Al3Fe4Ge in P4/mmm, No. 123 by HSE06 hybrid DFT (remark: doubtful: it relaxed to a cell whose proportions differ from the given one's by over 8%) => enthalpy of formation 0.09 eV atom⁻¹
barium orthogermanate (Ba2GeO4) in Ama2, No. 40 by DFT (PBEsol) (remark: without LO-TO splitting) => maximum zone-center phonon frequency (no LO-TO splitting) 718 cm⁻¹
Al2SiTi in Cmcm, No. 63, lattice parameters set to ZrAl2Si values by HSE06 hybrid DFT => density of electronic states g(E) within roughly 0.2 eV on either side of the Fermi level 0.285 states/eV per atom
Cs2F6RbRh in R-3, No. 148 by DFT (PBEsol) (remark: without LO-TO splitting) => maximum zone-center phonon frequency (no LO-TO splitting) 532 cm⁻¹
Cs2MoOBr5 in I4mm, +3% biaxial strain in the (001) plane, other dimensions held by r2SCAN meta-GGA (remark: without LO-TO splitting) => maximum zone-center phonon frequency (no LO-TO splitting) 982 cm⁻¹
Fe2P-type GePd2, +3% biaxial (0001) strain at constant perpendicular cell length by SOGGA11 => density of electronic states g(E) within roughly 0.2 eV on either side of the Fermi level 0.276 states/eV per atom, energy difference ΔE with respect to the unstrained lattice 25.09 meV per atom, average of the two in-plane principal stresses (tension taken as positive) 8.379 GPa
Ag2GeSeTe3Zn in Cm, No. 8, lattice parameters set to Ag2CdGeSeTe3 values by DFT (PBEsol) => density of electronic states g(E) within roughly 0.2 eV on either side of the Fermi level 0.149 states/eV per atom
β-V2O5 in P21/m, +2.4% uniaxial strain along [100], other dimensions held by rVV10 (remark: without LO-TO splitting) => maximum zone-center phonon frequency (no LO-TO splitting) 1042 cm⁻¹ [observed: unstrained V2O5 (P21/m): highest zone-centre phonon = 1017 cm⁻¹ (powder, Raman spectroscopy)]
Br2CaSr in R-3m, No. 166, -3% [1-100] uniaxial strain by BLYP (remark: without LO-TO splitting) => maximum zone-center phonon frequency (no LO-TO splitting) 173 cm⁻¹
Mg3O4Sr in Cmmm, No. 65 by MACE-MPA-0 (machine-learned potential) => cell volume per atom 11.6 Å3/atom
AlFeO4 in P21/c, No. 14, lattice parameters set to RuAlO4 values by HSE06 hybrid DFT => calculated energy band gap 0.00 eV
Ge2La2Se in R-3m, No. 166, +1.5% shear, axes [0001] and [11-20] by DFT-LDA => density of electronic states g(E) within roughly 0.2 eV on either side of the Fermi level 0.384 states/eV per atom
InGa2TeSe2 in P3m1, +3.6% biaxial strain in the (0001) plane by MACE-MPA-0+D3(BJ) (machine-learned potential) => lowest zone-center optical phonon frequency (negative if imaginary) 16.81 cm⁻¹
AgCuSc2Se4 in I-42m, No. 121 by DFT (PBEsol) => average electronic part of the relative permittivity 8.391, static refractive index n(0) averaged over directions 2.897
Ga2SSe2 in Imm2, No. 44 by DFT-LDA (remark: doubtful) => directional harmonic mean hole mass ⟨1/mh*⟩⁻¹ 0.954 mₑ
BaK2O4Pt in I-4m2, No. 119 by MACE-MPA-0 (machine-learned potential) (remark: without LO-TO splitting) => maximum zone-center phonon frequency (no LO-TO splitting) 609 cm⁻¹